First-principles data

rock-salt nickel(II) oxide by DFT-LDA (remark: doubtful) => elastic stiffness coefficient c44 38.77 GPa, isotropic Poisson ratio (VRH) 0.404, aggregate compressional wave velocity VP 6.724 km/s, transverse elastic wave velocity in the polycrystal 2.705 km/s, Debye temperature (elastic) 450.6 K; vs experiment: C44 = 109.5 GPa (single crystal, 300 K, smoothed values from one set of single-crystal measurements), Poisson's ratio = 0.28 (single crystal, 298 K), longitudinal speed of sound = 6.58 km/s (298 K), transverse speed of sound = 3.68 km/s (293 K), Debye temperature = 578 K (NaCl type, from elastic constants)
CaHfNi₂C₂ (P-4m2, #115) by PET-OMat-S (machine-learned potential) => E_f -0.3 eV/atom
GeSiO4 (P21/c), +1.5% uniaxial strain along [001] by GGA-PBEsol => calculated direct gap Eg,dir 2.918 eV
Sr₂NbTiO₆ (P4/mmm, #123), -3% biaxial strain in the (110) plane by GGA-PBEsol => out-of-plane strain normal to (110) 2.333 %
trigonal BaSi2 (P-3m1) by revPBE => DOS within ~0.2 eV of EF 0.323 states/eV per atom, average Fermi velocity 5.423 10⁵ m/s
Hf₂S₃Se (P3m1, #156) by PBE+D3(BJ) => average volume per atom 23 Å^3/atom
SiH (P-3m1, #164) by HSE06@PBE => calculated band gap 2.7 eV
orthorhombic ruthenium ditelluride, +3.6% uniaxial strain along [100] by PBE+rVV10L (remark: doubtful: the gap is so narrow that the bands may be crossed or inverted) => calculated band gap 0.1 eV; vs experiment: unstrained RuTe2 (phase not stated): band gap = 0.25 eV